Calculated properties

InGa3Te4 (I422); GGA-PBEsol; calculated density 6.33 g/cm³; decomposition energy ΔEd (compound minus competing phases) 77 meV atom⁻¹; electronic DOS g(EF) 0.08 per eV per atom
InGa2Al3As6 (P31m); r²SCAN; E_form -0.52 eV atom⁻¹
Ta₄C₃ (P6₃/mmc); r²SCAN; bulk elastic modulus 297 GPa
BiCsO₂(100) slab (Pbcm); r2SCAN+rVV10; VBM depth below vacuum 4.56 eV
Ag₁₃Ni₄₈Ge₁₈ (P-3); r²SCAN; calculated density 9.45 g/cm³; decomposition energy ΔEd (compound minus competing phases) 52 meV atom⁻¹; cohesive energy per atom 4.34 eV atom⁻¹; electronic DOS g(EF) 0.50 per eV per atom
NaSr3Hf2Ta3N10 (C2); r²SCAN; E_form -1.39 eV atom⁻¹
La₂SiO₃S₂ (I4/m); PBEsol ΔSCF, scaled to measurement; estimated position of the lowest-energy 4f–5d absorption of trivalent cerium 3.23 eV
Sr₈K₂Te₉ (P2/m); vdW-DF-cx; magnetic moment 0.00 Bohr magnetons per atom
Na2BiNbO6 (R3); r²SCAN; magnetic moment 0.00 Bohr magnetons per atom
BiAl3Te6 (P-31m); DD-r2SCANH with spin-orbit coupling; DD-r2SCANH minimum direct gap minus fundamental gap 0.00 eV
Ni₄W₃Ta₂ (I4mm); r²SCAN; average energy of a set of vacancies 2.55 eV
W₂Zr₂C₃(31-1) slab (C2/m), sites: 2; RPA, on RPBE's structures; RPA adsorption energy of CO -1.30 eV